{"compound": "ordered WSe1.75Te0.25", "space_group": "P3m1", "system": "neutral W vacancy (site 3 of 4), simulation box of 36 atoms", "method": "PBE+D3(BJ)", "mean outward shift of the defect site's first shell of neighbours [Å]": -0.084, "largest shift of a host atom [Å]": 0.162}
{"compound": "Cu3AsSe4", "space_group": "I-42m", "system": "As-site Ge, site fraction 1/4", "method": "DFT-PBEsol", "lattice constant a [Å]": 5.524, "lattice constant c [Å]": 10.98, "mean distance from the doped site to its 4 nearest neighbours [Å]": 2.419, "change in volume per atom [%]": -0.502}
{"compound": "Ta2O5", "space_group": "Pmmn", "system": "Mo substituting for Ta, 25% Mo", "method": "DFT-PBEsol", "remark": "doubtful: the moment doesn't fit the electron count, so bands are partly filled on this k-mesh", "net spin moment of the cell [μB]": 0.758, "largest spin moment on one atom [μB]": 0.700}
{"compound": "MoOS", "space_group": "P4/nmm", "method": "DFT (LDA)", "formation energy [eV/atom]": -1.12}
{"compound": "Al3Cu4Ru3", "space_group": "Pm", "method": "DFT-PBEsol", "formation energy [eV/atom]": -0.16}
{"compound": "SiO2", "space_group": "Pna21", "system": "(100) surface, 10.2 Å film", "method": "DFT-r2SCAN", "remark": "doubtful: it includes the strain energy of another functional's geometry", "surface energy [J/m2]": 2.18, "measured": "SiO2 (phase not stated): mean surface energy = 0.287 J/m² (surface free energy in vacuo)"}
{"compound": "Sn8AuPd (010) surface", "space_group": "C222", "system": "thickness t = 11.7 Å", "method": "DFT-PBEsol", "work function [eV]": 4.09}
{"compound": "In2GaLi3O6", "space_group": "C2/m", "method": "DFT-PBEsol", "mean distance from In to its 6 nearest neighbours [Å]": 2.180}
{"compound": "ReMo3", "space_group": "P4/mmm", "system": "neutral Mo vacancy (next to 4 Mo and 4 Re), simulation box of 32 atoms", "method": "DFT-PBEsol", "density of states within about 0.4 eV of the Fermi level [states/eV per atom]": 0.773}
{"compound": "TiGeO4", "space_group": "P2_1/c", "method": "DFT-PBEsol", "volume [Å³/atom]": 9.9}
{"compound": "TiO2", "space_group": "Imma", "system": "neutral O interstitial, under +3% of biaxial strain in the (100) plane, 30-atom cell", "method": "DFT-PBEsol", "calculated widest gap near the Fermi level [eV]": 2.424, "calculated gap between filled and empty levels [eV]": 2.424, "measured": "undoped TiO2 (anatase, I41/amd): band gap = 3.2 eV"}
{"compound": "wurtzite ZnS", "system": "Zn-site Al, site fraction 1/18", "method": "DFT (LDA)", "remark": "doubtful: it includes the strain energy of another functional's geometry", "substitution energy [eV]": 1.01}
{"compound": "alpha-RbC2N3 (010) surface", "system": "thickness t = 9.8 Å", "method": "DFT-PBEsol", "mean distance to the nearest neighbour [Å]": 1.484, "distance between the film's outermost nuclei [Å]": 8.154, "shortest distance between two atoms [Å]": 1.176}
{"compound": "ordered Ga0.4Al0.6P", "space_group": "Cm", "system": "neutral Ga vacancy (site 1 of 2), supercell size: 30 atoms, reference: pure elements", "method": "r2SCAN+D3(BJ)", "remark": "doubtful: it includes the strain energy of another functional's geometry", "formation energy [eV]": 5.03}
{"compound": "rock-salt YN", "space_group": "Fm-3m", "system": "(001) surface, 4.9 Å film", "method": "HSE06@PBE", "calculated smallest direct gap [eV]": 1.809, "measured": "bulk YN (Fm-3m): smallest direct gap = 1.45 eV (powder, optical absorption edge)"}
{"compound": "Co2NiCu", "space_group": "I4/mmm", "system": "(100) surface, 3.4 Å film", "method": "DFT-PBEsol", "magnetic moment [μB/atom]": 1.07}
{"compound": "Al2CTe", "space_group": "R3m", "method": "DFT-r2SCAN", "calculated smallest direct gap [eV]": 0.738}
{"compound": "InAlAsSb", "space_group": "Pm", "method": "DFT (LDA)", "formation energy [eV/atom]": -0.21}
{"compound": "AlGaNP", "space_group": "Pmm2", "method": "AM05", "density of states within about 0.4 eV of the Fermi level [states/eV per atom]": 0.057}
{"compound": "Sn6Nb6Y", "space_group": "P6/mmm", "method": "PET-OMAD-S (machine-learned potential)", "volume [Å³/atom]": 20.8, "measured": "volume = 20.92 Å³/atom (293 K, diffraction)"}
{"compound": "HfSiC2", "space_group": "P3m1", "system": "Ga substituting for Si (site 2 of 2), 1 in 8", "method": "revPBE", "remark": "doubtful: the moment doesn't fit the electron count, so bands are partly filled on this k-mesh", "net spin moment of the cell [μB]": 0.866, "largest spin moment on one atom [μB]": 0.096}
{"compound": "AuKF4", "space_group": "I4/mcm", "system": "neutral F self-interstitial, simulation box of 24 atoms", "method": "HSE06@PBE", "calculated gap between filled and empty levels [eV]": 2.295, "net spin moment of the cell [μB]": 1, "largest spin moment on one atom [μB]": 0.370}
{"compound": "HfSiO4", "space_group": "Cmmm", "method": "revPBE", "calculated smallest direct gap [eV]": 1.886}
{"compound": "rutile HfO2 (001) surface", "space_group": "P4_2/mnm", "system": "thickness t = 8.0 Å", "method": "HSE06@PBE", "electron affinity [eV]": 1.66, "measured": "HfO2 (phase not stated): electron affinity = 2.7 eV"}